Calculated properties

Q: What does HSE06 give for a neutral V(Pt) center (next to 3 La and 6 Sn) in trigonal LaPtSn (P31m, #157) (27-atom cell, from the pure elements) (remark: doubtful: it includes the strain energy of another functional's geometry)?
A: The formation energy E_f is 2.86 eV.

Task: estimate the BEEF-vdW result for V4MoWNi2 (Cmmm) (remark: doubtful: it includes the strain energy of another functional's geometry).
Answer: energy relative to the composition-weighted average of V2MoNi and V2WNi in their P4/mmm forms 0.370 meV/atom

Task: estimate the HSE06 result for a Lu(Y) center in cubic Y3AlO (Pm-3m, #221) (1 in 24).
Answer: substitutional energy 0.21 eV

Q: What does SevenNet-0 (machine-learned potential) give for a Na(In) center (7-fold site) in cubic Pd3In7 (Im-3m, #229) (1 in 28)?
A: The substitutional energy is 0.10 eV.

Q: What does HSEsol give for tetragonal ordered Rb0.8K0.2I (I4/mmm, #139)?
A: The computed E_g (direct) is 4.651 eV.

Task: estimate the r2SCAN-L result for an O(N) center (site 2 of 4) in trigonal Ta3Nb4C3N4 (P3m1, #156) (25% O).
Answer: density of states N(E) averaged over approximately E_F ± 0.4 eV 0.373 states/eV per atom

Q: What does LDA give for the (100) facet of tetragonal ZrPS (P4/nmm, #129) (8.9 Å film)?
A: The density of states N(E) averaged over approximately E_F ± 0.2 eV is 0.579 states/eV per atom.

Q: What does PBEsol give for a neutral Se vacancy (3-fold site) in In2Se5 (I4/m) (28-atom cell, In-rich)?
A: The formation energy E_f is 0.75 eV.

Q: What does r2SCAN give for rock-salt vanadium(III) nitride?
A: The bulk modulus is 338 GPa.
In the lab, VN (Fm-3m) shows a bulk modulus of 267.7 GPa (film, from elastic constants measured by line-focus acoustic microscopy).

Task: estimate the r2SCAN result for a sheet of TaWS2Se2 (remark: doubtful).
Answer: work function Φ 5.86 eV

Task: estimate the HSE06 result for CdZn3SeS2Te (Imm2).
Answer: computed energy gap 1.47 eV

Task: estimate the PBEsol result for the (110) facet of orthorhombic Ge3C2 (Imm2, #44) (4.9 Å film).
Answer: density of states N(E) averaged over approximately E_F ± 0.2 eV 0.309 states/eV per atom

Task: estimate the r2SCAN result for trigonal niobium(II) sulfide (P3m1, #156).
Answer: density of states N(E) averaged over approximately E_F ± 0.4 eV 0.573 states/eV per atom

Q: What does LDA give for the (001) facet of orthorhombic ScPdGa (Pnma, #62) (7.5 Å film)?
A: The density of states N(E) averaged over approximately E_F ± 0.2 eV is 0.827 states/eV per atom.

Task: estimate the HSE06 result for SrCdH4F8 (F222).
Answer: E_form -2.35 eV atom⁻¹

Q: What does LDA give for the (110) facet of cubic IrRhZnSn (F-43m, #216) (11.0 Å film) (remark: doubtful: it includes the strain energy of another functional's geometry)?
A: The surface energy γ is 1.59 J m⁻².

Task: estimate the PET-OMat-S (machine-learned potential) result for orthorhombic GdCoPb2Si (Fmm2, #42).
Answer: bulk modulus 71 GPa

Q: What does r2SCAN give for Cu substituting for Si in ilmenite-type ZnSiO3 (R-3) (1 in 8)?
A: The lattice constant a is 4.778 Å, the lattice constant c is 13.75 Å, the average distance from the dopant site to its 6 nearest neighbors is 1.923 Å and the ΔV/V (per-atom volumes) is 1.102 %.

Q: What does HSE06 give for the (010) surface of HfZrVN3 (Imm2) (6.7 Å film) (remark: doubtful: it includes the strain energy of another functional's geometry)?
A: The surface energy γ is 1.58 J m⁻².

Task: estimate the SevenNet-l3i5 (machine-learned potential) result for orthorhombic Ru4BeSn7 (Imma, #74) (far pair).
Answer: defect pairing energy (negative when pairing is favourable) 0.600 eV

Q: What does PBEsol+SOC give for Ti4CrWGa4 (P4/m)?
A: The density of states N(E) averaged over approximately E_F ± 0.4 eV is 0.680 states/eV per atom, the max. atomic spin moment m_s is 2.823 μB and the maximum absolute local orbital moment is 0.027 μB.

Task: estimate the HSE06+D3 result for a sheet of orthorhombic InSbSe3 (Cmc21, #36) (2 layers).
Answer: IP 5.46 eV

Task: estimate the PBEsol result for tetragonal LaIrCoP2 (I-4m2, #119).
Answer: second-order elastic constant C33 149.6 GPa, second-order elastic constant C44 34.27 GPa and Hill-averaged Poisson ratio 0.326

Q: What does HSE06 give for the (11-20) facet of rhombohedral In4GaTe3Se2 (R-3m, #166) (8.4 Å film)?
A: The density of states N(E) averaged over approximately E_F ± 0.2 eV is 0.214 states/eV per atom.